{"formula": "barium cobalt fluoride (BaCoF₆)", "sg": "R3̄m, #166", "xc": "PBEsol+SOC", "calculated Eg [eV]": 0.00}
{"formula": "magnesium metasilicate ilmenite", "experiment": "MgSiO3 (enstatite, Pbca): band gap 8.8 eV (300 K, normal-incidence specular reflectance)", "xc": "DFT (PBEsol)", "calculated Eg [eV]": 6.02}
{"formula": "Ba2SrMnReO8", "sg": "R3m", "xc": "HSE06 hybrid DFT", "remark": "doubtful", "calculated Eg [eV]": 0.76}
{"formula": "Sc₂Pd₃Pt intermetallic", "sg": "R3̄m, #166", "case": "with the lattice vectors of Sc₂Co₃Pt", "xc": "HSE06 hybrid DFT", "calculated Eg [eV]": 0.00}
{"formula": "BaYF5", "sg": "P4/mmm", "case": "-0.75% biaxial strain in the (001) plane", "xc": "HISS", "calculated Eg [eV]": 9.73}
{"formula": "strontium dichloride", "sg": "P4₂/mnm, #136", "case": "with the lattice vectors of CaCl₂", "experiment": "unstrained SrCl2 (Fm-3m): band gap 7.5 eV (Cl K and L2)", "xc": "HSE06 hybrid DFT", "calculated Eg [eV]": 7.13}
{"formula": "Al₄AsP₂Sb", "sg": "P4̄m2, #115", "xc": "HSE06 hybrid DFT", "calculated Eg [eV]": 1.35}
{"formula": "Ge₃Sn", "sg": "P6̄m2, #187", "xc": "DFT (PBEsol)", "calculated Eg [eV]": 0.00}
{"formula": "Hf₃Se₅Te₃Zr", "sg": "P3m1, #156", "case": "with the lattice vectors of Hf₃TiSe₅Te₃", "xc": "HSE06 hybrid DFT", "calculated Eg [eV]": 0.00}
{"formula": "diamond (carbon)", "experiment": "band gap 5.5 eV (diamond)", "xc": "DFT-LDA", "calculated Eg [eV]": 4.17}
{"formula": "barium copper arsenide (BaCu₄As₂)", "sg": "Cmmm, #65", "case": "ε_biax = +1.2% in the (100) plane", "xc": "HSE06 hybrid DFT", "calculated Eg [eV]": 0.00}
{"formula": "AsB₄P₂Sb", "sg": "R3m, #160", "case": "at a pressure of 6 GPa", "xc": "HSE06 hybrid DFT", "calculated Eg [eV]": 0.80}
{"formula": "Ag₂GeMgS₄", "sg": "I4̄, #82", "case": "with the lattice vectors of MgAg₂SnS₄", "xc": "DD-RSH-CAM", "calculated Eg [eV]": 2.73}
{"formula": "CCaCuN", "sg": "P4/nmm, #129", "xc": "HSE06 hybrid DFT", "calculated Eg [eV]": 0.00}
{"formula": "CsIn4Cl5", "sg": "I4/m", "xc": "HISS+SOC", "calculated Eg [eV]": 3.04}
{"formula": "α-oxygen", "sg": "C2/m, #12", "case": "at a pressure of 3 GPa", "xc": "sX-LDA", "calculated Eg [eV]": 5.67}